Calculated properties

[PET-MAD-S 1.6 (machine-learned potential)] TaHf2NbGe4 (space group Pmmm, no. 47): volume = 17.6 Å³/atom
[PET-OMat-S (machine-learned potential)] Si6CGe5 (space group P3m1, no. 156): volume = 19.9 Å³/atom
[PET-OMat-S+D3(BJ) (machine-learned potential)] alpha-trisilicon tetranitride (space group P31c, no. 159): volume = 10.5 Å³/atom; vs experiment: volume = 10.49 Å³/atom (diffraction)
[r2SCAN+rVV10] ordered W0.25Mo0.75O3 (space group Pm, no. 6), +2.4% equibiaxial strain in (001): volume = 12.5 Å³/atom
[MACE-MPA-0 (machine-learned potential)] Lu2Te3 (lutetium sesquitelluride) (space group R-3c, no. 167): volume = 33.9 Å³/atom
[SevenNet-l3i5 (machine-learned potential)] Sb2B3N5 (space group R3m, no. 160), [0001] axis strained uniaxially by -2%: volume = 10.1 Å³/atom
[SevenNet-l3i5 (machine-learned potential)] MgZn2S3 (space group Imm2, no. 44): volume = 21.2 Å³/atom
[PET-MAD-S 1.6 (machine-learned potential)] Sc2InGaO6 (space group P-3m1): volume = 12.2 Å³/atom